Crystal & Symmetry & System & Theory & Remark & Result & experiment \\
\hline
BaScSiF & P4/nmm & - & DFT-PBEsol & - & calculated band gap 0.50 eV & - \\
ZrRuNiZn & No. 216 & - & BEEF-vdW & - & volume 15.2 Å³/atom & - \\
Ba₃V₂O₈ & No. 166 & - & vdW-DF3-opt1 & - & volume 15.7 Å³/atom & volume 15.88 Å³/atom (diffraction) \\
LiBaInBi₂ & No. 119 & - & mTASK & - & density of states within about 0.2 eV of the Fermi level 0.006 states/eV per atom & - \\
AuIn₅ & No. 123 & - & DFT-PBEsol & - & density of states within about 0.2 eV of the Fermi level 0.468 states/eV per atom & - \\
BaAu₂SnS₂Se₂ & No. 5 & - & PET-OMAD-S (machine-learned potential) & - & shear modulus (Hill average) 10.72 GPa; Young's modulus (Hill average) 28.83 GPa; Poisson's ratio (Hill average) 0.344; longitudinal speed of sound in a polycrystal 2.585 km/s; transverse speed of sound in a polycrystal 1.260 km/s; elastic Debye temperature 140.8 K & - \\
AgGe & Cmcm & - & DFT-PBEsol & - & density of states within about 0.2 eV of the Fermi level 0.343 states/eV per atom; Drude plasma energy (mean over directions) 7.264 eV; resistivity times mean free path, ρλ (mean over directions) 10.00 10⁻¹⁶ Ω m² & - \\
ZnRuGa & No. 47 & - & SOGGA & - & density of states within about 0.2 eV of the Fermi level 0.495 states/eV per atom; mean Fermi velocity 5.815 10⁵ m/s; shear modulus (Hill average) 64.29 GPa; Young's modulus (Hill average) 167.6 GPa; Drude plasma energy (mean over directions) 5.911 eV; resistivity times mean free path, ρλ (mean over directions) 10.47 10⁻¹⁶ Ω m² & - \\
YNiGa2Al4 & P4/mmm & - & DFT (r2SCAN) & - & density of states within about 0.2 eV of the Fermi level 0.174 states/eV per atom & - \\
HfO2 & P42/nmc & +1.5% biaxial strain in the (110) plane & DFT (r2SCAN) & - & strain normal to the (110) plane -0.600 % & - \\
BaCaHg₂Al₂ & No. 164 & - & hybrid DFT (HSE06) & - & formation energy -0.43 eV/atom & - \\
SrPbBr3Cl & Pmm2 & - & DFT (r2SCAN) & - & mean electronic relative permittivity 3.880; long-wavelength refractive index (mean over directions) 1.970 & - \\
CuAg₂C₃N₃Se₃ & No. 8 & - & DFT-PBEsol & - & static dielectric constant 6.1 & - \\
IrSbTe & No. 198 & - & WC & - & calculated band gap 0.66 eV & - \\
AlNH₂ & No. 8 & - & HSE06+D3(BJ) & - & volume 9.5 Å³/atom & - \\
HfSe₂Br₂ & No. 12 & - & HSE06+D3(BJ) & - & volume 25.8 Å³/atom & - \\
MnNi₅ & No. 65 & - & HISS & doubtful & lowest optical phonon at the zone centre (negative if imaginary) 146.6 cm⁻¹ & - \\
BaPdZn₂ & No. 166 & - & optB88-vdW & - & formation energy -0.50 eV/atom & - \\
HfW & No. 129 & - & hybrid DFT (HSE06) & - & calculated band gap 0.00 eV & - \\
Fe2Mn2Al & R-3m & - & DFT (r2SCAN) & without LO-TO splitting & highest zone-center phonon frequency 354 cm-1 & - \\
Fr₂Na₃Cl₅ & No. 12 & - & DFT-PBEsol & doubtful & hole mass (harmonic mean over directions) 3.516 m_e & - \\
Mo₃Cr & No. 223 & - & PBEsol+SOC & - & calculated band gap 0.00 eV & - \\
GaAl₂N₂P & No. 4 & - & N12 & - & formation energy -0.69 eV/atom & - \\
WCuIrRh & No. 119 & - & DFT-PBEsol & - & bulk modulus 307 GPa & - \\
Y₂Fe₂CSi₂ & No. 12 & at 6 GPa & mBEEF & - & calculated band gap 0.00 eV & Y2Fe2CSi2 (C2/m) at ambient pressure: band gap 0 eV (a metal, no gap) \\
K₂ZnSe₂ & No. 72 & at the lattice parameters of K₂ZnTe₂ & optB86b-vdW & - & calculated smallest direct gap 1.544 eV & - \\
RhGaBr₆ & No. 5 & - & HSE06+D3 & - & lowest optical phonon at the zone centre (negative if imaginary) 70.76 cm⁻¹ & - \\
B₂Cl₃I₃ & No. 6 & - & DFT (LDA) & - & volume 30.2 Å³/atom & - \\
CdMg₄S₂Te₃ & No. 8 & - & r²SCAN+rVV10 & - & volume 28.9 Å³/atom & - \\
Hf₃NbCN₃ & No. 123 & - & MACE-MPA-0 (machine-learned potential) & - & formation energy -1.51 eV/atom & - \\
Ga₇As₆Sb & No. 160 & - & DFT (r2SCAN) & - & density 5.326 g/cm³; mean distance to the nearest neighbour 2.463 Å; lattice constant a 4.056 Å; lattice constant c 69.55 Å; mean distance from the Ga site to its 4 nearest neighbours 2.485 Å & - \\
SrPbMgO₂ICl & No. 8 & - & DFT-PBEsol & - & mean electron effective mass 0.67 m_e & - \\